Crystal, Space group, System, Functional, Remark, Result, lab value
aragonite-type lanthanum borate, -, at 3 GPa, PBEsol, -, longest center-to-vertex distance in the B coordination polyhedron 1.375 Å; volumetric change -2.622 %, -
baddeleyite-type hafnium oxide, -, -, PBEsol, -, effective mass of electrons 1.44 mₑ, -
GeS, -, sheet, rev-vdW-DF2, -, ionization energy 5.28 eV, -
CrNbSi, "P3m1, No. 156", -, PBEsol, without LO-TO splitting, highest optical phonon frequency at Γ 393 cm⁻¹, -
AlGa2BN4, "P3m1, No. 156", at 2 GPa, HSE06@PBE, -, theoretical E_gap 4.48 eV, -
Sr6CN2Te, "P4/mmm, No. 123", at 6 GPa, PBE, doubtful: the gap is so narrow that the bands may be crossed or inverted, theoretical lowest direct band-gap energy E_dir 0.121 eV, -
ZnHg2CdS4, "Cm, No. 8", -, PBE, -, a-axis length 13.71 Å; cell length b 4.112 Å; unit cell dimension c 7.162 Å; ρ 5.903 g/cm^3; nearest-neighbor distance averaged over all atoms 2.468 Å; β angle of the conventional unit cell 99.70 °, -
antifluorite magnesium germanide, "Fm-3m, No. 225", -, HSE06@PBE, -, theoretical E_gap 0.53 eV, band gap 0.57 eV
antiperovskite Fe3GaN, Pm-3m, -, PBEsol, -, DOS within ~0.2 eV of EF 0.814 states/eV per atom; near-EF spin polarization -14.05 %; largest local magnetic moment (spin contribution) 1.704 μB, -
CdHgS2, P3m1, -0.75% biaxial strain in the (0001) plane, PET-OMAD-S (machine-learned potential), without LO-TO splitting, highest optical phonon frequency at Γ 293 cm⁻¹, -
Ba2AsTaO6, "Fm-3m, No. 225", -, MACE-MPA-0 (machine-learned potential), -, "isotropic aggregate VP 5.593 km s⁻¹; speed of sound (shear waves, polycrystal) 2.929 km s⁻¹; θD from the mean sound velocity 398.1 K", -
Sb3AgSn, "Cm, No. 8", -, PBEsol, -, ρ 8.076 g/cm^3; nearest-neighbor distance averaged over all atoms 3.009 Å; a-axis length 5.241 Å; cell length b 3.863 Å; unit cell dimension c 12.03 Å; β angle of the conventional unit cell 92.39 °, -
MoW2Nb2, "C2/m, No. 12", -2% biaxial strain in the (001) plane, LDA, -, theoretical E_gap 0.00 eV, -
Zn2LiO3, "C2/c, No. 15", -, r2SCAN, doubtful, DOS within ~0.4 eV of EF 0.577 states/eV per atom, -
germanium, -, at 1.5 GPa, Tersoff (force field), -, bulk modulus K 82 GPa, "Ge (diamond cubic, Fd-3m) at ambient pressure: bulk modulus 77 GPa"
ZnCdTe2, "R3m, No. 160", -1.2% biaxial strain in the (0001) plane, WC, -, effective mass of electrons 0.05 mₑ, -
PbZnO2, "P4mm, No. 99", "+1.6% uniaxial strain along [110], other dimensions held", vdW-DF-cx, doubtful: it relaxed to a cell whose proportions differ from the given one's by over 8%, energy difference ΔE with respect to the unstrained lattice 2.810 meV/atom; stress along the uniaxial loading direction (positive for tension) 3.657 GPa, -
Ni3Co3Mn2, "P-4m2, No. 115", -, TPSS, doubtful: it includes the strain energy of another functional's geometry, ΔEf -0.01 eV atom⁻¹, -
Sc3AlN4, P4/mmm, -, PET-MAD-S 1.6 (machine-learned potential), -, ΔEf -1.95 eV atom⁻¹, -
γ-stannous fluoride, -, -, PBEsol, without LO-TO splitting, highest optical phonon frequency at Γ 414 cm⁻¹, -
Ru3Pt, Pm-3m, -, r2SCAN, -, DOS within ~0.2 eV of EF 0.972 states/eV per atom; mean carrier speed at the Fermi energy 5.976 10⁵ m/s; modulus of rigidity (Hill average) 202.4 GPa; Hill-averaged Young's modulus 502.2 GPa; elastic stiffness constant C11 528.3 GPa; elastic stiffness constant C12 220.6 GPa, -
MoSSe, -, "atomically thin sheet, +1.5% biaxial strain in its plane", HSE06@PBE, doubtful, ionization energy 5.55 eV, -
AlLaPbO4, "I4mm, No. 107", -, PBEsol, -, volume 12.8 Å³ per atom, -
zinc-blende aluminum phosphide, -, -1.6% uniaxial strain along [110], PET-OMAD-S (machine-learned potential), -, energy difference ΔE with respect to the unstrained lattice 2.025 meV/atom; stress along the uniaxial loading direction (positive for tension) -1.932 GPa, -
SnSi7, "P-43m, No. 215", +1% uniaxial strain along [110], GFN1-xTB (tight binding), -, volume 23.1 Å³ per atom, -
hcp yttrium, -, -, PET-OMat-S (machine-learned potential), -, lowest optical phonon frequency at Γ (imaginary shown as negative) 77.25 cm⁻¹, -
HfP, Fm-3m, -, PET-OMAD-S (machine-learned potential), -, modulus of rigidity (Hill average) 65.06 GPa; Hill-averaged Young's modulus 171.1 GPa; elastic stiffness constant C11 366.4 GPa; elastic stiffness constant C12 47.55 GPa; elastic stiffness constant C44 32.05 GPa; ν (Hill average) 0.315, -
SrAl2ZrO6, R32, -, PBEsol, -, effective mass of electrons 1.50 mₑ, -
GaNaSSe, "R3m, No. 160", -, optB88-vdW, -, volume 25.3 Å³ per atom, -
GaP, R-3m, -, PBE, -, a-axis length 3.885 Å; unit cell dimension c 19.30 Å; ρ 3.977 g/cm^3; nearest-neighbor distance averaged over all atoms 2.312 Å, "GaP (F-43m): density 4.1297 g/cm³ (single crystal, 300 K)"
TaSi3C4, "P3m1, No. 156", -3% uniaxial strain along [11-20], PET-MAD-S 1.6 (machine-learned potential), -, energy difference ΔE with respect to the unstrained lattice 13.04 meV/atom; stress along the uniaxial loading direction (positive for tension) -12.61 GPa, -
ZnNi2Rb3F9, "P4/mmm, No. 123", -, PBE+U, -, a-axis length 4.150 Å; unit cell dimension c 12.46 Å, -